We ran GGA-PBEsol on orthorhombic Zr2CaBaO6 in Pmm2 and found that its calculated smallest valence-to-conduction band gap at the same k-point is 3.534 eV.
When ScPO4 in I-4 is calculated with MACE-MPA-0 (machine-learned potential) (remark: without LO-TO splitting), the ω_max(Γ) is 1044 cm⁻¹.
When trigonal CaH12O6Br2 in P321 (-1% [0001] uniaxial strain) is calculated with LAK, the CBM effective mass is 0.41 mₑ.
When orthorhombic AlGaIn2SbAs3 in Pmm2 (+2% [010] uniaxial strain) is calculated with PW91, the cell volume per atom is 28 Å^3/atom.
When orthorhombic PbSi3C2Ge2 in Cmm2 is calculated with PET-MAD-S 1.6 (machine-learned potential) (remark: without LO-TO splitting), the ω_max(Γ) is 748 cm⁻¹.
We ran GGA-PBEsol on HfZrSi2O8 in I-4m2 (+2.4% uniaxial strain along [100]) and found that its E_strain is 7.008 meV atom⁻¹ and its stress along the uniaxial loading direction (positive for tension) is 8.422 GPa.
We ran r²SCAN on cubic MnRbF3 and found that its θ_D from the mean sound velocity is 381.2 K. In experiments on it, the Debye temperature is 376.7 K (cubic perovskite, 300 K, from elastic constants, from Hill-average sound velocities, ultrasonic pulse).
When cubic perovskite TiPbO3 (relaxed from Pm-3m) is calculated with GGA-PBE, the formation energy from the elements is -2.3 eV per atom. Experiment gives TiPbO3 (macedonite, P4mm) a formation enthalpy of -1198.7 kJ/mol, or -2.4847 eV/atom (298.15 K).
When Na4Mg2CS2 in P4/mmm is calculated with PET-OMat-S (machine-learned potential) (remark: without LO-TO splitting), the ω_max(Γ) is 370 cm⁻¹.
When HfGeO4 in I41md is calculated with GGA-PBE, the lowest zone-center optical phonon frequency (negative if imaginary) is 62.67 cm⁻¹.
When cubic MgO in Fm-3m is calculated with DFT-LDA, the cell volume per atom is 9 Å^3/atom. When it is measured, the volume is 9.35 Å³/atom (300 K, diffraction).
When a freestanding sheet of Pt2SnS2Te3Se (uniaxial Δa/a_0 = -2.4%, with a the shortest lattice vector) is calculated with PBE0@PBE, the calculated smallest valence-to-conduction band gap at the same k-point is 2.417 eV.
We ran GGA-PBEsol on rhombohedral Ni2Co2RuSi10 in R3m (+3% strain along the [1-100] axis, no transverse cell relaxation) and found that its electronic density of states near the Fermi level (within about 0.4 eV) is 0.290 states/eV per atom, its E_strain is 8.556 meV atom⁻¹ and its stress along the uniaxial loading direction (positive for tension) is 7.113 GPa.
We ran HSE on zinc blende AlP (-0.75% [001] uniaxial strain) and found that its calculated band gap E_g is 2.2 eV. As measured, unstrained AlP (F-43m) has a band gap of 2.42 eV (298 K).
We ran GGA-PBEsol on monoclinic TiTa5C6 in C2/m (-1.5% biaxial strain parallel to (001)) and found that its calculated band gap E_g is 0.0 eV.
When hcp Cu (9 GPa) is calculated with GGA-PBEsol, the lowest zone-center optical phonon frequency (negative if imaginary) is 121.8 cm⁻¹.
We ran PET-OMat-S+D3(BJ) (machine-learned potential) on rhombohedral Al2Ga2BP5 in R3m and found that its cell volume per atom is 18 Å^3/atom.
When trigonal AlGaN2 in P3m1 is calculated with HSE06@PBE, the calculated smallest valence-to-conduction band gap at the same k-point is 3.970 eV.
We ran DFT-LDA on AuGaCl4 in Cmmm and found that its lowest zone-center optical phonon frequency (negative if imaginary) is -62.33 cm⁻¹.
We ran HSE on a freestanding sheet of Sb4S3Se3 (+2% equibiaxial in-plane strain) and found that its calculated band gap E_g is 1.5 eV.
When rock salt LaP in Fm-3m is calculated with PET-OMat-S (machine-learned potential) (remark: without LO-TO splitting), the ω_max(Γ) is 141 cm⁻¹.
When cubic ZnMn in Pm-3m is calculated with optB88-vdW, the net spin moment is 1.4 μB per atom.
We ran GGA-PBE on rhombohedral GaScN2 in R-3m and found that its incompressibility is 200 GPa.
We ran MACE-MPA-0 (machine-learned potential) on rhombohedral RuBiO3 in R3m and found that its single-crystal elastic constant C44 is 45.19 GPa, its polycrystalline Poisson's ratio ν (Hill average) is 0.338, its v_L (polycrystal) is 4.444 km s⁻¹, its transverse acoustic velocity v_T in polycrystalline form is 2.200 km s⁻¹ and its θ_D from the mean sound velocity is 308.9 K.